{"compound": "cubic Pb6SnO8", "space_group": "Fm-3m", "method": "N12", "longitudinal sound velocity vl (polycrystalline) [km s⁻¹]": 3.963, "transverse elastic wave velocity in the polycrystal [km s⁻¹]": 2.130, "Debye temperature ΘD from the average sound velocity [K]": 270.8}
{"compound": "triclinic C11H13ClN2O", "space_group": "P-1", "method": "rVV10", "atomic volume [Å3/atom]": 9.4, "experimental value": "volume = 9.93 Å³/atom (296 K, diffraction)"}
{"compound": "rhombohedral InAl4P4Sb", "space_group": "R3m", "system": "+3% biaxial strain in the (0001) plane", "method": "HSE06", "ε⊥ (normal to the (0001) plane) [%]": -1.462}
{"compound": "tetragonal ZnGeAs2", "space_group": "P-4m2", "method": "vdW-DF", "formation energy from the elements [eV atom⁻¹]": -0.13, "experimental value": "ZnGeAs2 (I-42d): formation enthalpy = -73.2 kJ/mol"}
{"compound": "monoclinic Ti2NbMoSe8", "space_group": "Cm", "system": "+1.5% biaxial strain in the (100) plane, other dimensions held", "method": "r²SCAN+rVV10", "net magnetic moment μ [Bohr magnetons per atom]": 0.22}
{"compound": "monoclinic HfTi2Se6", "space_group": "C2/m", "system": "-1.6% biaxial strain in the (001) plane", "method": "v2-sregTM", "electronic DOS in a window of about ±0.2 eV centered on the Fermi energy [states/eV per atom]": 0.103}
{"compound": "tetragonal Fe3GaCd2", "space_group": "P4/mmm", "method": "LDA", "remark": "doubtful: it relaxed to a cell whose proportions differ from the given one's by over 8%", "electronic DOS in a window of about ±0.2 eV centered on the Fermi energy [states/eV per atom]": 0.931, "spin polarization near EF [%]": -68.53, "shear modulus (VRH average) [GPa]": 58.01, "Hill-averaged Young's modulus [GPa]": 154.7, "c11 [GPa]": 235.2, "c12 [GPa]": 102.6}
{"compound": "monoclinic MgCu2Zn6", "space_group": "C2/m", "method": "HSE06", "electronic DOS in a window of about ±0.2 eV centered on the Fermi energy [states/eV per atom]": 0.188}
{"compound": "monoclinic Sr2LuInTe4", "space_group": "P2/m", "method": "r2SCAN", "formation energy from the elements [eV atom⁻¹]": -1.47}
{"compound": "trigonal Pt2ZnPb2", "space_group": "P-3m1", "method": "HSE06", "lowest q = 0 optical phonon frequency ν_opt (minus sign if imaginary) [cm^-1]": 58.18}
{"compound": "FeMnNi3", "space_group": "Cmcm", "system": "at 2.5 GPa", "method": "PBEsol", "remark": "doubtful: it relaxed to a cell whose proportions differ from the given one's by over 8%", "net magnetic moment μ [Bohr magnetons per atom]": 1.06}
{"compound": "orthorhombic PdNi", "space_group": "Cmcm", "system": "spins alternating (001) planes", "method": "PBEsol", "atomic volume [Å3/atom]": 12.6}
{"compound": "monoclinic Pb3Hg2ZnTe6", "space_group": "Cm", "method": "r2SCAN", "formation energy from the elements [eV atom⁻¹]": -0.31}
{"compound": "orthorhombic Y3InS6", "space_group": "Cmc21", "method": "PBEsol", "atomic volume [Å3/atom]": 22.8}
{"compound": "tetragonal Ba2ScS4", "space_group": "I4/mmm", "method": "r2SCAN", "remark": "doubtful: the average over energy may be far from the value at the Fermi level itself, and can even change the other way", "electronic DOS in a window of about ±0.2 eV centered on the Fermi energy [states/eV per atom]": 1.068}
{"compound": "Ni2AuZn", "space_group": "P4/mmm", "method": "PBEsol", "net magnetic moment μ [Bohr magnetons per atom]": 0.12}